Task: estimate the PBEsol+SOC result for TmAl3 (space group Pm-3m).
Answer: magnetization M 0.3 μB/atom

Q: What does DFT-HSE06 give for a (100) slab of Mn2Fe5 (space group P-1) (8.7-Å-thick slab)?
A: The magnetization M is 3.3 μB/atom.

Task: estimate the DFT-r2SCAN result for Na3Li2RuO4 (space group C2).
Answer: magnetization M 0.3 μB/atom

Q: What does BEEF-vdW give for a (010) slab of TiCo3Al2 (space group Cmmm) (6.1-Å-thick slab)?
A: The magnetization M is 0.0 μB/atom.

Q: What does DFT-r2SCAN give for a (001) slab of LiUN2 (space group I41/amd) (16.5-Å-thick slab)?
A: The magnetization M is 0.2 μB/atom.

Q: What does r2SCAN+rVV10 give for Mn2Fe3Pt2Ni3 (space group P4mm) (remark: not the ground state)?
A: The magnetization M is 2.0 μB/atom.

Q: What does HSE12 give for Cs2KCrBr6 (space group Fm-3m)?
A: The magnetization M is 0.3 μB/atom.

Task: estimate the DFT-r2SCAN result for a (110) slab of neptunium tetrachloride (space group I41/amd) (11.6-Å-thick slab) (remark: doubtful: the cell isn't fully relaxed).
Answer: magnetization M 0.4 μB/atom

Task: estimate the DFT (LDA) result for CuC4N2H4Cl2 (space group C2/m).
Answer: magnetization M 0.1 μB/atom

Q: What does r2SCAN+D3(BJ) give for a (100) slab of CdVO3 (space group Pnma) (7.1-Å-thick slab)?
A: The magnetization M is 0.2 μB/atom.

Q: What does LAK give for Heusler NbCo2Al (space group Fm-3m)?
A: The magnetization M is 0.5 μB/atom.
Experiment gives it a saturation moment per atom of 0.3375 μB.

Task: estimate the DFT-HSE06 result for Sr2Fe2OSe2F2 (space group I4/mmm).
Answer: magnetization M 0.9 μB/atom

Q: What does DFT-HSE06 give for Cs2CuAgCrTe4 (space group Cm)?
A: The magnetization M is 0.3 μB/atom.

Q: What does DFT-PBEsol give for the (010) surface of FePtCu (space group Imm2) (9.1 Å film)?
A: The magnetization M is 1.1 μB/atom.

Task: estimate the DFT-r2SCAN result for Ru2CoAl2 (space group I4/mmm).
Answer: magnetization M 0.6 μB/atom

Task: estimate the MS-B86bl result for perovskite yttrium orthoferrite.
Answer: magnetization M 0.6 μB/atom